Ba3ZnAs2O (P4/mmm), at 2 GPa by mTASK → direction-averaged hole mass mh (harmonic mean) 0.400 m₀, median optical transition energy 6.035 eV
rhombohedral CoLa2PbSrTe2O12 (R3) by r²SCAN+rVV10 (remark: doubtful) → direction-averaged hole mass mh (harmonic mean) 7.704 m₀
triclinic C20H17ClN2O4 (P1), at 4.5 GPa by HSE06+D3(BJ) (remark: doubtful) → direction-averaged hole mass mh (harmonic mean) 2.180 m₀
TlAsP2S6 (P21), on the lattice of TlSbP2S6 by PBEsol → direction-averaged hole mass mh (harmonic mean) 1.293 m₀
rhombohedral Bi2CuK4Rb (R-3m) by AK13 (remark: doubtful) → direction-averaged hole mass mh (harmonic mean) 1.731 m₀
triclinic C6H16O14 (P-1) by r²SCAN+D3(BJ) → direction-averaged hole mass mh (harmonic mean) 1.767 m₀
monoclinic C2I4O2Pt2 (C2/c), (010)-plane biaxial strain: +0.8% by r²SCAN+D3(BJ) (remark: doubtful) → direction-averaged hole mass mh (harmonic mean) 1.889 m₀
tetragonal CdLiBN2 (I-4m2) by LDA → direction-averaged hole mass mh (harmonic mean) 0.882 m₀, shear modulus (VRH average) 17.49 GPa, isotropic Young's modulus in the Voigt–Reuss–Hill (VRH) scheme 49.35 GPa, stiffness matrix element C11 116.5 GPa, stiffness matrix element C12 64.72 GPa
rhombohedral SrBaSTe (R3m) by WC → direction-averaged hole mass mh (harmonic mean) 0.431 m₀
In4SiO8 (C2/m) by WC (remark: doubtful) → direction-averaged hole mass mh (harmonic mean) 3.422 m₀
trigonal CdPbSe2 (P3m1) by LDA (remark: doubtful) → direction-averaged hole mass mh (harmonic mean) 0.567 m₀
pyrite-type GeN2 (Pa-3), (001)-plane biaxial strain: +1% by r²SCAN → direction-averaged hole mass mh (harmonic mean) 0.517 m₀, energy difference ΔE with respect to the unstrained lattice 2.913 meV per atom, mean in-plane stress (negative in compression) 5.835 GPa
tetragonal SnBeLi2Se4 (I-4), at 0.5 GPa by SG4 → direction-averaged hole mass mh (harmonic mean) 0.510 m₀
cubic SnTiCa2O6 (Fm-3m), keeping the Pb2TiSnO6 lattice by r²SCAN (remark: doubtful) → direction-averaged hole mass mh (harmonic mean) 1.165 m₀
monoclinic TaBiBa2O6 by SCAN (remark: doubtful) → direction-averaged hole mass mh (harmonic mean) 0.393 m₀
trigonal Ti3Sr2BaO9 (P-3m1), [11-20] axis strained uniaxially by +0.8% by r²SCAN (remark: doubtful) → direction-averaged hole mass mh (harmonic mean) 1.170 m₀
Ga4Al3P2As5 (Imm2) by vdW-DF2 → direction-averaged hole mass mh (harmonic mean) 0.189 m₀
C2H18CdN2O12S2 (P-1), -0.8% biaxial strain in the (001) plane by rVV10 (remark: doubtful) → direction-averaged hole mass mh (harmonic mean) 3.789 m₀
HP1-silicon(IV) sulfide (P2_1/c), [001] axis strained uniaxially by -2.4% by r²SCAN+D3(BJ) → direction-averaged hole mass mh (harmonic mean) 1.363 m₀, energy difference ΔE with respect to the unstrained lattice 2.372 meV per atom, uniaxial tensile stress (negative in compression) -1.322 GPa
tetragonal ordered Hg0.25Zn0.75Se (P-4m2) by SCAN+rVV10 → direction-averaged hole mass mh (harmonic mean) 0.198 m₀
triclinic C10H10Cl2CdN6O2 (P-1) by rVV10 (remark: doubtful) → direction-averaged hole mass mh (harmonic mean) 2.745 m₀
triclinic C12H4F4At2O2 (P-1) by rVV10 (remark: doubtful) → direction-averaged hole mass mh (harmonic mean) 3.679 m₀
triclinic C22H24S2 (P-1), at 2 GPa by r²SCAN+D3(BJ) (remark: doubtful) → direction-averaged hole mass mh (harmonic mean) 1.971 m₀
orthorhombic Zn5MgO6 (C222), (010)-plane biaxial strain: +0.8% by PBEsol → direction-averaged hole mass mh (harmonic mean) 0.564 m₀, energy difference ΔE with respect to the unstrained lattice 0.415 meV per atom, mean in-plane stress (negative in compression) 0.751 GPa
orthorhombic TiSc2O5 (Cmcm), (001)-plane biaxial strain: +0.8% by PBEsol → direction-averaged hole mass mh (harmonic mean) 1.395 m₀, energy difference ΔE with respect to the unstrained lattice 1.534 meV per atom, mean in-plane stress (negative in compression) 2.755 GPa
trigonal B4P3As (P3m1) by rMGGAC → direction-averaged hole mass mh (harmonic mean) 0.323 m₀
tetragonal GaAlAg2Se4 (I-4) by r²SCAN → direction-averaged hole mass mh (harmonic mean) 0.382 m₀
tetragonal AlAg2BSe4 (I-4) by PBEsol (remark: doubtful) → direction-averaged hole mass mh (harmonic mean) 0.704 m₀
cubic Zn4P6N12S (I-43m), under uniaxial strain of -4.5% in the [111] direction, other dimensions fixed by r²SCAN (remark: doubtful) → direction-averaged hole mass mh (harmonic mean) 1.883 m₀
hexagonal NaKRbSb (P6_3mc) by PBEsol → direction-averaged hole mass mh (harmonic mean) 0.683 m₀, shear modulus (VRH average) 9.01 GPa, isotropic Young's modulus in the Voigt–Reuss–Hill (VRH) scheme 22.33 GPa, energy relative to the P-3m1 phase 3.57 meV per atom, νH 0.240
NiPS3 (C2/m), +1% uniaxial strain along [100] by rev-vdW-DF2 → direction-averaged hole mass mh (harmonic mean) 0.757 m₀, largest atomic spin magnetic moment 1.042 μB, energy difference ΔE with respect to the unstrained lattice 0.682 meV per atom, uniaxial tensile stress (negative in compression) 1.310 GPa [measured: unstrained NiPS3 (monoclinic layered honeycomb, C2/m): ordered moment 1.05 μB (for Ni, quoted from earlier experiment)]
α-Zn3P2 (P42/nmc), +1.2% uniaxial strain along [001] by r²SCAN → direction-averaged hole mass mh (harmonic mean) 0.241 m₀, energy difference ΔE with respect to the unstrained lattice 0.532 meV per atom, uniaxial tensile stress (negative in compression) 0.976 GPa